Simulation summary

Compound & Space group & Case & Theory & Remark & Result & measured \\
\hline
In4N2PAs & I-42m & - & HSEsol & - & calculated gap between filled and empty levels 0.000 eV & - \\
Fe1 O6 Ta2(1 0 0) slab & P4$_2$/mnm & 7.2 Å film & DFT-HSE06 & - & ionization energy 6.7 eV & - \\
Bi1 Cs1 F6 & - & (11$\bar{2}$0) surface slab, about 8 Å thick, with H for the outermost F & HSE06@PBE & - & electron affinity 4.1 eV & - \\
GaAl5As6 & C2/m & - & DFT-PBE & - & density of states within about 0.4 eV of the Fermi level 0.284 states/eV per atom & - \\
Bi1 O2 Te1 Y1(1 0 0) slab & I4mm & 5.8 Å film & DFT (LDA) & doubtful & work function 4.6 eV & - \\
As1 In3 N1 P1 & Cm & - & MACE-MPA-0+D3(BJ) (machine-learned potential) & - & volume 22 Å³ per atom & - \\
Mo3 S6 Se2 Ta1 & Pm & - & optB88-vdW & doubtful & density of states within about 0.4 eV of the Fermi level 0.256 states/eV per atom & - \\
N5 Ti4 Zr1(0 0 1) slab & Immm & 7.6 Å film & DFT-r2SCAN & doubtful: it includes the strain energy of another functional's geometry & surface energy 2.9 J/m² & - \\
bcc Fe(1 1 1) slab & - & 10.6 Å film & EAM (force field) & - & surface energy 2.0 J/m² & Fe (Im-3m): mean surface energy = 1.95 J/m² \\
Ni1 Pd1(11$\bar{2}$0) slab & R$\bar{3}$m & 5.3 Å film & MACE-MPA-0 (machine-learned potential) & - & surface energy 1.7 J/m² & - \\
N1 Zr1 & P$\bar{3}$m1 & substitutional C on the N site, 1 in 18 & MACE-MPA-0 (machine-learned potential) & - & substitution energy 1.7 eV & - \\
rock-salt AlN(1 1 0) slab & - & 22.9 Å film & PBE+D4 & - & ionization energy 4.5 eV & AlN (P63mc): ionisation energy = 9.5 eV (air-exposed epitaxial film, unchanged after sputter and anneal, synchrotron ARUPS) \\
C3 Ta1 Ti1 V1(1 1 0) slab & I4mm & 8.6 Å film & DFT-PBEsol & - & mean distance to the nearest neighbour 2.046 Å; distance between the film's outermost nuclei 6.618 Å; shortest distance between two atoms 1.923 Å & - \\
FeSb2 & Pnnm & (010) surface, 9.8 Å film & WC & - & magnetic moment 0.5 μB per atom & - \\
Ge2Si & Imma & (100) surface, 7.9 Å film, hydrogen-capped & DFT (LDA) & doubtful: it includes the strain energy of another functional's geometry & surface energy relative to the bulk and H2 molecules 0.108 J/m² & - \\
PdTe2 & Pa-3 & (001) surface, 6.8 Å film & DFT-PBE & - & surface energy 0.2 J/m² & - \\
In2 P1 Sb1 & R3m & - & PET-OMAD-S (machine-learned potential) & - & bulk modulus 50 GPa & - \\
B2 CoFe & Pm$\bar{3}$m & substitutional Ni on the Co site, 1 in 16 & PET-OMat-S (machine-learned potential) & - & substitution energy 0.3 eV & - \\
S3 Sn1 Sr1(0 1 0) slab & Pnma & 3.9 Å film & PBE0@PBE & - & calculated band gap 4.5 eV & - \\
InSb3Te6 & R3m & Cl substituting for Te (site 2 of 6), 1 in 24 & DFT (LDA) & doubtful: it includes the strain energy of another functional's geometry & substitution energy -0.8 eV & - \\
low cristobalite (SiO$_2$) & - & (0 0 1) face, 12.4 Å film & DFT-PBE & - & calculated smallest direct gap 3.705 eV & bulk SiO2 (P42/mnm): optical gap = 8.75 eV (single crystal, 290 K, optical absorption threshold) \\
LiRuIn2 & Fm-3m & (110) surface, 6.8 Å film & DFT-PBEsol & - & calculated band gap 0.0 eV & - \\
Li2HfF6 & P-31m & (10-10) surface, 8.6 Å film & HSE06@PBE & - & calculated band gap 9.7 eV & - \\
As1 Br1 Sn2 & Pmn2$_1$ & ultrathin sheet, 2 layers & rev-vdW-DF2 & - & calculated band gap 0.4 eV & - \\
C1 Ge3 Si2(1 0 0) slab & Imm2 & 7.2 Å film & DFT-PBE & - & density of states within about 0.2 eV of the Fermi level 0.201 states/eV per atom & - \\
O2 Pb1 Sn1 & P4mm & ultrathin sheet, 1 layer & HSE06@PBE & - & calculated smallest direct gap 3.531 eV & - \\
CoP & Pnma & (100) surface, 12.5 Å film & MS2 & - & calculated band gap 0.0 eV & - \\
Sb2SSeTe & Pm & sheet, 2 layers & PBE+D3(BJ) & - & hole mass (harmonic mean over directions) 1.287 m_e & - \\
Pt1 Si1 Ti1(0 1 0) slab & Pnma & 3.8 Å film & DFT-PBEsol & - & surface energy 2.4 J/m² & - \\
Nb1 O4 Y1(0 0 1) slab & P2/c & 13.1 Å film & DFT-PBEsol & - & ionization energy 7.2 eV & - \\
Ag3 Ti1(1 1 1) slab & Pm$\bar{3}$m & 4.7 Å film & DFT (LDA) & - & calculated band gap 0.0 eV & - \\
Al1 Ga1 Se3 & Cc & - & DFT-PBE & - & hole mass (harmonic mean over directions) 1.181 m_e; shear modulus (Hill average) 19.44 GPa; Young's modulus (Hill average) 47.21 GPa; Poisson's ratio (Hill average) 0.215; longitudinal speed of sound in a polycrystal 3.555 km/s; transverse speed of sound in a polycrystal 2.143 km/s & - \\